First-principles data

Within r²SCAN+rVV10, AgBeGaTe₃ in Cc, #9 is found to have a bulk modulus of 52 GPa.
Within r²SCAN+rVV10, the (010) surface of Y5GaTe5 in C2/m is found to have a surface energy of 0.6 J/m2.
Within HSE, LaNiO3 in P21/m is found to have a volume of 13 Å³/atom. As measured, LaNiO3 (R-3c) has a volume of 11.30 Å³/atom (diffraction).
The (110) surface of CdSb₂O₄ in P4₂/mbc, #135 was studied in r²SCAN, where its ionization energy equals 6.3 eV.
HfZrI₈ in P-1, #2 was studied in r²SCAN, where its net magnetic moment equals 0.0 μB/atom.
Within r²SCAN+rVV10, the (001) surface of Cs₂PdTe₂ in Immm, #71 is found to have a surface energy of 0.4 J/m2.
AlSn₃SbI₈Cl₄ in P-3, #147 was studied in r²SCAN, where its volume equals 41 Å³/atom.
GaAl₂Se₃ in C2/c, #15 was studied in r²SCAN+D4, where its net magnetic moment equals 0.0 μB/atom.
K2PtTe2 in Immm was studied in r²SCAN, where its density equals 5.37 g/cm³, its energy above competing phases equals -45 meV/atom and its cohesive energy equals 3.35 eV/atom.
Within r²SCAN, the (001) surface of Pd₅Cu₂Ge in Pbam, #55 is found to have a surface energy of 1.5 J/m2.
Within r²SCAN+rVV10, Al₃SbAs₂ in Imm2, #44 is found to have a volume of 25 Å³/atom.
MoAs₂Se in P-1, #2 was studied in HSE06+D3, where its density equals 6.84 g/cm³ and its energy above competing phases equals 94 meV/atom.
Within GGA-PBEsol, the (331) surface of CoRhGa₂ in Fm-3m, #225 is found to have a surface energy of 1.7 J/m2.
Within PET-MAD, by classical dynamics, Na2LuBiTe4 in P2/m (element: Na, temperature: 700, vacancies: 2) (remark: an upper limit) is found to have a log10 of Na's tracer diffusion coefficient (or its upper limit) at 700 K with 2% of its sites empty, in dynamics under a universal potential of -8.17 cm²/s and a log10 of Na's ionic conductivity (or its upper limit) at 700 K with 2% of its sites empty, in dynamics under a universal potential of -3.88 S/cm.
Within r²SCAN, the (010) surface of ThP₂O₇ in Cmcm, #63 is found to have an ionization energy of 7.8 eV.
The (112) surface of Ni3Os2Al6 in Immm (no spin) was studied in r²SCAN, where its surface energy equals 2.1 J/m2.
Within r²SCAN+rVV10, RbBiS₂ in R-3m, #166 is found to have a volume of 28 Å³/atom.
The hydrogen interstitial (Hᵢ) in KBa₅Po(BO₃)₃ in P6₃mc, #186 was studied in r²SCAN, against HSE06's band edges, where its formation energy of interstitial H⁺ at the valence-band top equals -0.45 eV.
Within r²SCAN+U, PbLa₂O₄ in R-3m, #166 is found to have a volume of 17 Å³/atom.
Na₂Mn₃O₇ in P-1, #2 was studied in r²SCAN+U, where its volume equals 11 Å³/atom. Experimentally, it has a volume of 11.43 Å³/atom (diffraction).
La₁₂OCl₃₄ in P-1, #2 was studied in r²SCAN+U, at the ground state's structure, where its estimated depth of Ce³⁺'s 5d level below the conduction band equals 0.44 eV.
Within r²SCAN, MgIn₄Sn₂Te₅I₄ in P3m1, #156 is found to have a shear modulus of 8 GPa and a Young's modulus of 21 GPa.
HgCd₄ZnTe₂Se₄ in Cm, #8 was studied in r²SCAN+rVV10, where its net magnetic moment equals 0.0 μB/atom.
Within DD-r²SCANH with spin-orbit coupling, AlGeTe in R-3m is found to have a computed band gap of 1.3 eV.
Within r²SCAN, EuCo2P2 in I4/mmm is found to have a formation energy of -0.9 eV/atom.
Within r²SCAN, La₆WO₁₂ in R-3, #148 is found to have a shear modulus of 54 GPa and a Young's modulus of 143 GPa.
MnN₄ in I4₁/amd, #141 was studied in r²SCAN, where its net magnetic moment equals 0.6 μB/atom.
Within r²SCAN, orthorhombic InS in Pnnm is found to have an electronic permittivity by r2SCAN of 8.87.
Within HSE, HfTi₂Sn₃B₂O₉N₂ in P312, #149 is found to have a computed band gap of 2.5 eV.
Within r²SCAN+U, MgVO2 in Fd-3m is found to have a net magnetic moment of 0.0 μB/atom.
cubic perovskite KPaO₃ was studied in r²SCAN, where its volume equals 17 Å³/atom.
SrBeBiH in P3m1, #156 was studied in r²SCAN, where its computed band gap equals 1.7 eV.